First-principles data

monoclinic ordered CdS₀.₅Se₀.₅ (C2/m), +1.5% (100) biaxial strain / revPBE+D3(BJ) / calculated E_g^dir: 0.569 eV
cubic SrTiO₃ (Pm3̄m), +1% (001) biaxial strain / DFT (PBE) / calculated E_g^dir: 2.201 eV; vs experimental value: unstrained SrTiO3 (cubic perovskite, Pm-3m): smallest direct gap 3.77 eV (single crystal, 300 K, spectroscopic ellipsometry)
orthorhombic Ga₃Al₂AsSb₄ (Imm2) / PBE0 / calculated E_g^dir: 1.645 eV
3R-MoSe2 (R3m), -3% biaxial strain in the (0001) plane, other dimensions held / PBE+D3(BJ) / calculated E_g^dir: 1.496 eV; vs experimental value: unstrained MoSe2 (P63/mmc): smallest direct gap 1.57 eV (300 K, A exciton transition energy, exciton binding not added)
Mg4Te3Se (P-43m) / HSE06+D3(BJ) / calculated E_g^dir: 3.050 eV
ordered Sb₂Se₂.₅S₀.₅, sheet / PBE0@PBE / calculated E_g^dir: 2.272 eV
rhombohedral Ag₂TaNbO₆ (R3̄), [0001] axis strained by +2%, remaining dimensions unchanged / DFT (PBEsol) / calculated E_g^dir: 1.440 eV
orthorhombic AlB₂N₃ (Fmm2) / r2SCAN+rVV10 / calculated E_g^dir: 2.758 eV
orthorhombic Pb₂ZrTiO₆ (Pmm2), +0.5% (010) biaxial strain / DFT (PBE) / calculated E_g^dir: 2.361 eV
monoclinic Sn₄S₂SeTe (Pm), -1.5% biaxial strain in (001), no Poisson relaxation / HSE06@PBE / calculated E_g^dir: 1.080 eV
tetragonal LaNbO₄ (P4̄m2), under 12 GPa pressure / hybrid DFT (HSE06) / calculated E_g^dir: 3.193 eV; vs experimental value: LaNbO4 (monoclinic fergusonite, C2/c) at ambient pressure: band gap 4.35 eV (powder, UV-vis diffuse reflectance)
HfO2 (P42/nmc), at 4 GPa / DFT (r2SCAN) / calculated E_g^dir: 4.919 eV; vs experimental value: HfO2 (phase not stated) at ambient pressure: smallest direct gap 5.9 eV